non-SCC DFTB (tight binding) gives w-boron nitride (-1% biaxial strain parallel to (10-10)) an atomic volume of 6 Å³/atom. Experiment gives unstrained BN (F-43m) a volume of 5.91 Å³/atom (diffraction).

WC gives Ta [Im-3m] an atomic volume of 18 Å³/atom. In the lab, Ta (Im-3m) shows a volume of 18.06 Å³/atom (diffraction).

DFT (PBEsol) gives InGaAl2P4 [Pm, No. 6] (uniaxially strained by +1.5% along [010]) an atomic volume of 22 Å³/atom.

SevenNet-l3i5 (machine-learned potential) predicts that Zn2SSe [R3m] has an atomic volume of 22 Å³/atom.

r2SCAN meta-GGA gives AlNO4 [P3121] an atomic volume of 10 Å³/atom.

r2SCAN meta-GGA predicts that InAlPSb [P3m1, No. 156] (-2.4% biaxial strain parallel to (10-10)) has an atomic volume of 26 Å³/atom.

MACE-MPA-0 (machine-learned potential) gives YAl3O6 [R3, No. 146] an atomic volume of 10 Å³/atom.

DFT (PBE) gives Ba3HfTi2O9 [Pmm2, No. 25] (+1.6% biaxial strain parallel to (001)) an atomic volume of 14 Å³/atom.

DFT (PBEsol) gives Zr8Mo4CN3 [P-3m1, No. 164] (at 8 GPa) an atomic volume of 15 Å³/atom.

DFT (PBEsol) gives gallium oxide [R3m, No. 160] an atomic volume of 10 Å³/atom. As measured, Ga2O3 (C2/m) has a volume of 10.44 Å³/atom (273 K, diffraction).

DFT (PBEsol) predicts that antiperovskite La3InN [Pm-3m, No. 221] (+1.2% biaxial strain parallel to (001)) has an atomic volume of 26 Å³/atom. When unstrained La3InN (Pm-3m) is measured, the volume is 26.96 Å³/atom (diffraction).

PET-OMat-S (machine-learned potential) gives LiPt2 [Fd-3m, No. 227] an atomic volume of 17 Å³/atom. Experiment gives it a volume of 18.29 Å³/atom (diffraction).

MACE-MPA-0 (machine-learned potential) predicts that lithium hexafluoromanganate(IV) [P42/mnm, No. 136] (-2.4% biaxial strain parallel to (001)) has an atomic volume of 11 Å³/atom. When unstrained Li2MnF6 (P-3m1) is measured, the volume is 10.44 Å³/atom (diffraction).

DFT-LDA gives VGe2Sb [R3m, No. 160] (+1.2% biaxial strain parallel to (0001)) an atomic volume of 19 Å³/atom.

PET-OMAD-S (machine-learned potential) predicts that Hf2RuNi [P4/mmm, No. 123] (+1% biaxial strain parallel to (001)) has an atomic volume of 16 Å³/atom.

DFT (PBEsol) gives Sn4Ge2SeTe5 [P3m1, No. 156] an atomic volume of 29 Å³/atom.

LAK predicts that IrCuAl2 [P4/mmm, No. 123] has an atomic volume of 13 Å³/atom.

PET-OMat-S (machine-learned potential) gives Y2ScInN4 [P2/m] an atomic volume of 14 Å³/atom.

DFT (PBE) predicts that HfTa2C2Si [P3m1] has an atomic volume of 14 Å³/atom.

r2SCAN meta-GGA gives KScPb2Se6 [Amm2, No. 38] an atomic volume of 33 Å³/atom.

PBE+D3(BJ) gives Pt4SSe4Te3 [Cm] an atomic volume of 21 Å³/atom.

r2SCAN meta-GGA gives vacancy-ordered double perovskite Rb2SnBr6 [Fm-3m] an atomic volume of 34 Å³/atom.

DFT (PBE) predicts that platinum silicide [P213, No. 198] has an atomic volume of 15 Å³/atom. When PtSi (Pnma) is measured, the volume is 14.95 Å³/atom (diffraction).

PET-OMat-S (machine-learned potential) predicts that δ′-dititanium nitride [I41/amd, No. 141] has an atomic volume of 13 Å³/atom. As measured, it has a volume of 12.58 Å³/atom (diffraction).